Formula  Space group  System  Method  Remark  Volume per atom [A^3/atom]  experimental value
SiGe  P6_3/mmc, no. 194  -  rSCAN  -  17.8  -
CdZnTe2  R3m  -  vdW-DF-C09  -  31.7  -
aluminium thiophosphate  I-4, no. 82  -2% biaxial strain in the (001) plane  r²SCAN+D4  -  21.7  unstrained AlPS4 (P222): volume = 23.99 Å³/atom (diffraction)
Zn4Pd2GaAl intermetallic  P-6m2, no. 187  -  optB86b-vdW  -  15.6  -
magnesium dicarbide  C2/m, no. 12  -  r²SCAN-L  -  11.9  -
NbTi2MoB4  Amm2  -  DFT-r2SCAN  -  10.6  -
vacancy-ordered double perovskite rubidium hexachlorostannate(IV)  Fm-3m, no. 225  +1% uniaxial strain along [001]  MACE-MPA-0 (machine-learned potential)  -  31.7  unstrained Rb2SnCl6 (Fm-3m): volume = 28.94 Å³/atom (diffraction)
CsPS2  R-3m, no. 166  -  DFT-HSE06  -  23.6  -
barium strontium gold phosphide (BaSrAu2P2)  P-3m1, no. 164  -  PET-OMAD-S (machine-learned potential)  -  23.6  -
In4SeS5  Cm, no. 8  -  HSE06+D3(BJ)  -  22.3  -
Hg4SSeTe2  I-42m  -2.4% uniaxial strain along [110]  DFT-r2SCAN  -  31.3  -
W4VC5  P-6m2  -  DFT-r2SCAN  -  10.2  -
strontium calcium bromide (Sr3CaBr8)  I4/mmm, no. 139  +1.5% uniaxial strain along [001]  r²SCAN+rVV10  -  32.6  -
Cu2SiO4  I-42d, no. 122  +1.6% biaxial strain in the (001) plane  DFT-r2SCAN  -  11.2  -
zinc scandium gallium oxide (Zn2ScGa3O8)  R-3m, no. 166  -  PBEsol+U  -  10.5  -
CaPd2Sn intermetallic  P4/mmm, no. 123  -  DFT (LDA)  -  18.0  -
Mo3Ru  Immm  -  DFT (LDA)  -  14.7  -
nickel palladium sulfide (Ni2PdS4)  Cmmm, no. 65  -  DFT-HSE06  -  15.5  -
Ga3BP4  R3m  -2% uniaxial strain along [0001]  PET-MAD-S 1.6 (machine-learned potential)  -  17.8  -
rhombohedral BaTiO3  R3m  at 15 GPa  DFT (LDA)  -  11.4  BaTiO3 (R3m) at ambient pressure: volume = 12.83 Å³/atom (diffraction)
TiIrPt2 intermetallic  P4/mmm, no. 123  -  r²SCAN+SOC  -  14.7  -
LiSc2In intermetallic  Cmcm, no. 63  -  DFT-HSE06  -  21.6  -
yttrium iron germanide (YFe2Ge2)  I4/mmm, no. 139  -  DFT-HSE06  doubtful: it relaxed to a cell whose proportions differ from the given one's by over 8%  17.1  -
TiPtAl  P63/mmc  +2.4% uniaxial strain along [11-20]  DFT-r2SCAN  -  15.4  -
TiTaWAl intermetallic  F-43m, no. 216  -  DFT (LDA)  -  15.7  -
Ta5Fe intermetallic  P4/mmm, no. 123  -  DFT (LDA)  -  16.0  -
Rb3ClBr2  Immm, no. 71  -  MACE-MPA-0 (machine-learned potential)  -  40.8  -
gallium aluminum antimonide (Ga3AlSb4)  Amm2, no. 38  -  HISS  -  28.5  -
Mg6TiO8  Fm-3m  -1.5% uniaxial strain along [001]  DFT (LDA)  -  9.6  -
CdZnSeTe  Pmm2, no. 25  -  DFT-PBEsol  -  27.9  -
IrNiGe4  P4/mmm  -  DFT-r2SCAN  -  16.2  -
gallium aluminum antimonide (GaAl2Sb3)  P3m1, no. 156  at 4 GPa  DFT (LDA)  -  26.4  -